Calculated properties

[BEEF-vdW] SrMgPtGe2 (I-4m2, no. 119): lowest optical phonon at the zone centre (negative if imaginary) = 66.99 cm⁻¹
[r2SCAN] Sc2ZnAl3 (R-3m, no. 166): lattice constant a = 5.339 Å, lattice constant c = 12.81 Å, density = 3.723 g/cm³, mean distance to the nearest neighbour = 2.784 Å, shortest distance from Sc to its first shell of neighbours = 3.087 Å, longest distance from Sc to its first shell of neighbours = 3.266 Å
[HISS] TaNbCSe2 (C2/m): density of states within about 0.2 eV of the Fermi level = 0.152 states/eV per atom
[r2SCAN] ZrInSb2 (Amm2): resistivity at 300 K = 20.4 μΩ cm
[MACE-MPA-0 (machine-learned potential)] CaCdSe2 (P4/mmm, no. 123): formation energy = -1.25 eV/atom
[MACE-MPA-0 (machine-learned potential)] Al2BPAs2 (P3m1, no. 156) (remark: without LO-TO splitting): highest zone-center phonon = 515 cm-1
[HSE06+D3(BJ)] black elemental phosphorus (Cmce, no. 64): volume = 17.5 Å³/atom [measured: volume 19.03 Å³/atom (293 K, diffraction)]
[MS0] TaMoN2 (Cmc21, no. 36): density of states within about 0.2 eV of the Fermi level = 0.444 states/eV per atom
[rVV10] V3S2 (I4/mmm): lowest optical phonon at the zone centre (negative if imaginary) = 80.68 cm⁻¹
[r2SCAN] CsLi2TeBr (I4mm): hole mass (harmonic mean over directions) = 1.233 m_e
[PET-OMat-S (machine-learned potential)] Al5N2P2As (R3m, no. 160) (remark: without LO-TO splitting): highest zone-center phonon = 688 cm-1
[r2SCAN] Mg3SnSe4 (Cmmm, no. 65): volume = 22.4 Å³/atom
[SevenNet-0 (machine-learned potential)] Pb2CoZnO2Se2 (P3m1, no. 156) (remark: not the ground state): elastic constant C44 = 15.14 GPa, Poisson's ratio (Hill average) = 0.364, longitudinal speed of sound in a polycrystal = 3.007 km/s, transverse speed of sound in a polycrystal = 1.390 km/s, elastic Debye temperature = 168.7 K
[PET-MAD-S 1.6 (machine-learned potential)] Zn3WN4 (I-42m, no. 121): lowest optical phonon at the zone centre (negative if imaginary) = 157.1 cm⁻¹
[LDA (VWN)] CdSc3Ag2 (P4/mmm, no. 123): density of states within about 0.2 eV of the Fermi level = 0.951 states/eV per atom
[PBEsol] Mn2OSe (I-42d, no. 122), in the Cd2OSe lattice: largest spin moment on one atom = 4.249 μB
[MACE-MPA-0 (machine-learned potential)] Ba2SrMn2O8 (R-3m, no. 166), under biaxial strain of -1.5% in the (0001) plane (remark: without LO-TO splitting): highest zone-center phonon = 840 cm-1
[r²SCAN+rVV10] ScPtNiZn (F222): density of states within about 0.4 eV of the Fermi level = 0.390 states/eV per atom
[LDA] HfZrTiO6 (P3m1, no. 156): hole mass (harmonic mean over directions) = 3.483 m_e
[r²SCAN+SOC] TiNiCuAl (P-6m2, no. 187), in the ZrNiCuAl lattice: density of states within about 0.2 eV of the Fermi level = 0.665 states/eV per atom
[r2SCAN] Ac4N2Se3 (C2/m, no. 12): hole mass (harmonic mean over directions) = 1.611 m_e, shear modulus (Hill average) = 19.84 GPa, Young's modulus (Hill average) = 50.42 GPa, Poisson's ratio (Hill average) = 0.271, longitudinal speed of sound in a polycrystal = 2.943 km/s
[HSE06] half-Heusler TaFeSb: calculated band gap = 1.60 eV [measured: band gap 0.53 eV (room-temperature FTIR reflectance)]
[PBEsol] Ta2WSi2 (P4/mbm): elastic constant C33 = 312.6 GPa, elastic constant C44 = 162.8 GPa, Poisson's ratio (Hill average) = 0.266, longitudinal speed of sound in a polycrystal = 5.583 km/s, transverse speed of sound in a polycrystal = 3.151 km/s, elastic Debye temperature = 423.1 K
[LDA] chalcopyrite zinc silicon nitride: electron effective mass = 0.38 m_e
[BEEF-vdW] Sc4Pt4Bi3Sb (P-43m, no. 215): formation energy = -0.92 eV/atom
[HSE06] Ti3Rh2Pt (P4/mmm, no. 123) (remark: doubtful: it includes the strain energy of another functional's geometry): formation energy = -0.92 eV/atom
[PBEsol] CaCuZn2 (R3m, no. 160): elastic constant C13 = 20.15 GPa, elastic constant C33 = 70.76 GPa, elastic constant C44 = 15.36 GPa, Drude plasma energy (mean over directions) = 6.587 eV, Drude plasma energy (in the basal plane) = 7.396 eV, Drude plasma energy (along c) = 4.558 eV
[r2SCAN] LiAgGa2S4 (I-4) (remark: without LO-TO splitting): highest zone-center phonon = 362 cm-1
[HSE06] SrPbTeO6 (P312, no. 149): calculated smallest direct gap = 3.449 eV
[PBEsol] BaBi (P-6m2, no. 187) (remark: without LO-TO splitting): highest zone-center phonon = 100 cm-1
[HSE06] CdTl4Sb4S (R3m, no. 160): formation energy = -0.03 eV/atom
[r2SCAN] WPt4Pd (Pmmm, no. 47): lattice constant a = 2.761 Å, lattice constant b = 3.983 Å, lattice constant c = 8.294 Å, density = 19.50 g/cm³, mean distance to the nearest neighbour = 2.712 Å, mean distance from W to its 12 nearest neighbours = 2.759 Å